ScAl3O6 (R3) by DFT (PBE) (remark: without LO-TO splitting) → highest-frequency Γ mode without LO–TO splitting 693 1/cm
ordered Ge0.25Si0.75O2 (C2/m) by AM05 → calculated lowest direct band-gap energy E_dir 3.964 eV
CuGe2ZrO5 (P3m1) by rev-vdW-DF2 → volume per atom 14.9 Å3/atom
Ba4CrTaO8 (Cmmm) by r2SCAN meta-GGA → total magnetic moment per atom 0.00 μ_B/atom
InN (P-6m2) by PET-MAD-S 1.6 (machine-learned potential) → volume per atom 13.1 Å3/atom; vs measured: InN (P63mc): volume 15.39 Å³/atom (diffraction)
ordered Sr0.5Ca0.5Hf0.5Zr0.5O3 (F-43m), under an applied pressure of 12 GPa by r2SCAN+rVV10 (remark: doubtful) → hole eff. mass (directional harmonic avg.) 1.209 m_e
Zr3NbC4 (Pm-3m) by DFT (PBE) → ρ 6.859 g/cm³, average distance from each atom to its closest neighbor 2.324 Å, unit-cell parameter a 4.647 Å, ⟨d⟩ from the Zr site to its 6 NNs 2.324 Å
CdCl2-type CdBr2 by PBE+D3 → E_f -1.06 eV atom⁻¹; vs measured: formation enthalpy -316.2 kJ/mol (C19, 298.15 K)